B2 TiRu
functional: MS2
V/N: 14.4 Å³/atom
experimental value: volume 14.42 Å³/atom (diffraction)

Na1 Nb1 S2 (space group P6₃/mmc, #194), -1% [0001] uniaxial strain
functional: PET-OMat-S+D3(BJ) (machine-learned potential)
V/N: 17.3 Å³/atom
experimental value: unstrained Na1 Nb1 S2 (P63/mmc): volume 17.81 Å³/atom (diffraction)

RuIrAgTi (space group P3m1)
functional: DFT (PBEsol)
V/N: 14.9 Å³/atom

tetragonal yttrium dicarbide
functional: DFT (PBE)
V/N: 14.0 Å³/atom
experimental value: volume 13.95 Å³/atom (diffraction)

C (space group Fd-3m), +1.6% biaxial strain in the (001) plane
functional: DFT (PBEsol)
V/N: 5.8 Å³/atom
experimental value: unstrained C (Fd-3m): volume 5.67 Å³/atom (303 K, diffraction)

K2HF (space group P4/mmm)
functional: DFT (PBE)
V/N: 21.1 Å³/atom

magnesium telluride (space group Cmc2₁, #36)
functional: PET-OMAD-S (machine-learned potential)
V/N: 33.3 Å³/atom
experimental value: MgTe (P63mc): volume 32.42 Å³/atom (diffraction)

CaZn5 (space group P6/mmm)
functional: DFT (PBEsol)
V/N: 16.8 Å³/atom

Ir1 Ru1 Ti1 W1 (space group P4mm, #99)
functional: r2SCAN+SOC
V/N: 15.0 Å³/atom

cubic BaSnO3 (space group Pm-3m), at 10 GPa
functional: r2SCAN+D3(BJ)
V/N: 13.3 Å³/atom
experimental value: BaSnO3 (Pm-3m) at ambient pressure: volume 13.87 Å³/atom (diffraction)

hexagonal lanthanum oxysulphide (space group P3̄m1, #164), (0001) biaxial strain, ε = +2.4%
functional: MACE-MPA-0 (machine-learned potential)
V/N: 20.5 Å³/atom
experimental value: unstrained La2O2S (P-3m1): volume 19.70 Å³/atom (diffraction)

Cu1 S2 Sc1 (space group P3m1, #156)
functional: DFT (PBEsol)
V/N: 17.6 Å³/atom
experimental value: volume 18.40 Å³/atom (diffraction)

zinc blende boron monophosphide (space group F4̄3m, #216), +2.4% [001] uniaxial strain
functional: GFN1-xTB (tight binding)
V/N: 12.1 Å³/atom
experimental value: unstrained BP (F-43m): volume 11.68 Å³/atom (diffraction)

ordered Cs₀.₅Rb₀.₅H (space group P4/mmm, #123)
functional: PBE+D4
V/N: 29.3 Å³/atom

Ru4 Sc1 Ti3 (space group Im3̄m, #229)
functional: DFT (PBEsol)
V/N: 14.5 Å³/atom

β-carborundum
functional: DFT (PBE)
V/N: 10.5 Å³/atom
experimental value: volume 10.35 Å³/atom (diffraction)